First-principles data

ordered In$_{0.5}$Al$_{1.5}$O$_{3}$ [R3, No. 146], Si-on-Al substitution (site 1 of 3), on 1 of 12 sublattice sites by DFT-PBE -> energy of substitution 3.1 eV
4H-elemental silver(0001), 4.8 Å thick film by DFT-PBE -> ⟨d$_{NN}$⟩ 2.914 Å, separation of the film's two opposite outermost atomic planes 2.376 Å, minimum atomic pair distance r$_{min}$ 2.914 Å
α-molybdenum ditelluride, two-dimensional structure, 3-layer stack by r2SCAN+rVV10 -> ionization energy 5.0 eV [experiment: MoTe2 (P63/mmc): ionisation energy = 4.9 eV ((0001) face, photoemission)]
zinc metastannate [C2/m, No. 12] by DFT-PBEsol -> minimum atomic pair distance r$_{min}$ 1.914 Å
HfZr2TiO8 [P-1] by SevenNet-l3i5+D3(BJ) (machine-learned potential) -> heat of formation -3.3 eV per atom
B1 C2 P1, slab model of the (110) surface, ~11 Å slab cut parallel to {112} of the tetragonal parent structure, with Al occupying the outermost B sites by DFT-PBEsol -> calculated band gap E$_{g}$ 0.0 eV
lithium hydroxide [P4/nmm, No. 129] by MACE-MPA-0+D3(BJ) (machine-learned potential) -> atomic volume 9 Å³/atom [experiment: volume = 9.08 Å³/atom (diffraction)]
ordered Ba$_{0.5}$Sr$_{0.5}$NbO$_{3}$ [P4/mmm, No. 123], neutral O vacancy (site 2 of 3), cell size N$_{atoms}$ = 30 by DFT-PBEsol -> average outward movement of the atoms coordinating the defect site -0.048 Å, displacement d$_{max}$ of the most displaced host atom 0.089 Å
CsCl-type cobalt aluminide(110), 4.0 Å thick film by DFT-r2SCAN -> mean density of states in a window of roughly ±0.2 eV centred on E$_{F}$ 1.235 states/eV per atom
B2 Co3 Ni1 [Cmmm, No. 65], Pt-on-Co substitution (site 3 of 3), dopant: Pt, 16.7% by DFT-PBEsol -> lattice parameter a 4.240 Å, lattice parameter b 7.035 Å, unit cell dimension c 7.159 Å, average of the 15 shortest interatomic distances from the doping site 2.523 Å, lattice volume change on a per-atom basis 5.872 %
C1 Ca4 I2 Te1 [C2/m, No. 12] by DFT-PBEsol -> reciprocal of the direction-averaged inverse hole effective mass 1.898 m₀
ordered ScTa$_{0.5}$Nb$_{0.5}$O$_{4}$ [Cm, No. 8] by DFT-PBE (remark: doubtful) -> reciprocal of the direction-averaged inverse hole effective mass 1.599 m₀
L12 Pd$_{3}$Fe by DFT-PBEsol -> atomic volume 14 Å³/atom
gallium(II) sulfide [R-3m, No. 166], neutral F at an interstitial site, biaxially strained by +2.4% in the (0001) plane, supercell of 64 atoms, sulfur-rich by DFT-r2SCAN (remark: doubtful: it includes the strain energy of another functional's geometry) -> formation enthalpy -2.2 eV
N8 Nb1 Ti7 [C2/m, No. 12], neutral Ti vacancy (site 2 of 4), cell size N$_{atoms}$ = 32 by DFT-PBEsol -> average outward movement of the atoms coordinating the defect site 0.063 Å, displacement d$_{max}$ of the most displaced host atom 0.089 Å
Al1 Ge1 Na1 [P4/nmm, No. 129] by DFT-PBE -> lattice parameter a 4.192 Å, unit cell dimension c 7.444 Å [experiment: a = 4.164, c = 7.427 Å (diffraction)]
Hg7Se2Te5 [Cm] by MACE-MPA-0+D3(BJ) (machine-learned potential) -> heat of formation -0.1 eV per atom
Hg2Zn3S5 [R3m], (11-20) surface, 5.9 Å film by DFT-r2SCAN -> electron affinity (EA) 4.1 eV
rhodium dioxide(100) [P4$_{2}$/mnm, No. 136], 8.9 Å thick film by DFT-PBEsol -> ⟨d$_{NN}$⟩ 1.936 Å, separation of the film's two opposite outermost atomic planes 8.522 Å, minimum atomic pair distance r$_{min}$ 1.920 Å
Hf1 N3 V1 Zr1(11-20) [P3m1, No. 156], 7.9 Å thick film by DFT-PBE (remark: doubtful) -> mean density of states in a window of roughly ±0.2 eV centred on E$_{F}$ 0.592 states/eV per atom
Bi1 Ga4 Sb3 [P-4m2, No. 115], S-on-Sb substitution (site 2 of 2), on 1 of 12 sublattice sites by RPBE (remark: doubtful: it includes the strain energy of another functional's geometry) -> energy of substitution 0.0 eV
rutile stannic oxide(001) [P4$_{2}$/mnm, No. 136], 8.1 Å thick film by DFT-PBE -> calculated band gap E$_{g}$ 0.4 eV [experiment: bulk SnO2 (rutile, P42/mnm): band gap = 3.5 eV]
Hf2 Pt1 S8 Zr1 [P-1, No. 2] by r2SCAN+D3(BJ) -> G$_{Hill}$ 24.54 GPa, aggregate Young's modulus Y (VRH) 60.34 GPa, ν$_{H}$ 0.229
Gd1 Y5 [Amm2, No. 38] by DFT-PBEsol -> mean density of states in a window of roughly ±0.4 eV centred on E$_{F}$ 1.736 states/eV per atom, degree of spin polarisation around E$_{F}$ -7.26 %, maximum spin magnetic moment on a single atom 7.251 Bohr magnetons